DFT results

a-InGaZnO (In:Ga:Zn = 2:3:1), metal with the most spin at an O vacancy holding one H (charge 0; with one electron trapped on metals) | LAK on r2SCAN geometries (remark: not checked against measurements; a learned potential made the glass; the isotropic part lacks core polarization; such forms are almost never the stable ones; some sites may ionize in a larger cell) | isotropic ¹¹⁵In hyperfine coupling (mean over 4 sites where that is In): 3456 MHz | minimum isotropic ¹¹⁵In hyperfine coupling constant among 4 sites where that atom is In: 1644 MHz | A_iso(¹¹⁵In) (max. of 4 sites where that metal is In): 5862 MHz | scatter (1σ) of the isotropic ¹¹⁵In hyperfine coupling (over 4 sites where that is In): 2033 MHz | isotropic ⁶⁹Ga hyperfine coupling (mean over 4 sites where that is Ga): 2177 MHz | isotropic ⁶⁹Ga hyperfine coupling (lowest of 4 sites where that is Ga): 1499 MHz
the reaction H2* → 2 H* on Rh(111) precovered with 2.5 (EtCp) per nm², 1.57 nm² cell | harmonic transition-state theory on r2SCAN+rVV10//rev-vdW-DF2 (remark: the same calculation in rev-vdW-DF2 missed its lab check on clean surfaces' barriers; an adsorbed state may be short-lived; it may split as it lands; the slab's lower magnetic state isn't used) | log10(kf/s⁻¹) at 200 °C: 13.0 | log10(kf/s⁻¹) at 300 °C: 12.8 | log10(kf/s⁻¹) at 400 °C: 12.5
Ni2Ta9S6 [P-62m] | r2SCAN | unit cell dimension a: 10.144 Å | cell parameter along the c axis: 3.388 Å; vs lab value: a = 10.134, c = 3.37 Å (experimental cell quoted from Harbrecht and Franzen)
Ti substituting for Ni at the Σ5 (310)[001] symmetric tilt grain boundary in CsCl-type NiAl, one solute atom per 0.78 nm² | r2SCAN (remark: not checked against measurements; the host has moments that may be an artifact) | change in ideal work of separation per segregant atom, Rice-Wang thermodynamic model, segregant remaining at its as-fractured site (negative if embrittling): 0.41 eV | work of separation with solute minus that without, per area (solute not moved to another surface site after cleavage): 0.08 J/m^2 | segregation energy at the free surface without solute redistribution after cleavage, zero at a substitutional site in bulk NiAl (negative = segregates): -1.25 eV